First-principles data

We ran r2SCAN+rVV10 on orthorhombic Rb3CrMn2As3 (Cmme) and found that its volume is 26 Å³ per atom.
When LiSAF (LiSAF) is calculated with DFT-PBE, the volume is 13 Å³ per atom.
We ran DFT-r2SCAN on orthorhombic As2S (I212121) and found that its volume is 26 Å³ per atom.
We ran DFT-PBE on Sc4NiTe2 (I4/mcm) and found that its volume is 23 Å³ per atom.
When RbGaSb2 (Cc) is calculated with r2SCAN+rVV10, the volume is 35 Å³ per atom.
We ran DFT-r2SCAN on V3CAs (Pnma) and found that its volume is 12 Å³ per atom. When V3CAs (Cmcm) is measured, the volume is 12.21 Å³/atom (diffraction).
We ran DFT-r2SCAN on hexagonal TlMo3Se3 (P63/m) and found that its volume is 23 Å³ per atom.
We ran DFT-r2SCAN on NiPtTe2 (R-3m) and found that its volume is 22 Å³ per atom.
When Ba2CdReO6 (Fm-3m) is calculated with DFT-r2SCAN, the volume is 14 Å³ per atom.
When hexagonal dipotassium ditelluride (P63/mmc) is calculated with DFT-HSE06, the volume is 43 Å³ per atom. Measurements on KTe (P63/mmc) find a volume of 42.70 Å³/atom (diffraction).
We ran DFT-r2SCAN on tetragonal Pd3Zn2Al (P4/mmm) and found that its volume is 14 Å³ per atom.
When Sc3AlN (Pm-3m) is calculated with DFT-r2SCAN, the volume is 17 Å³ per atom.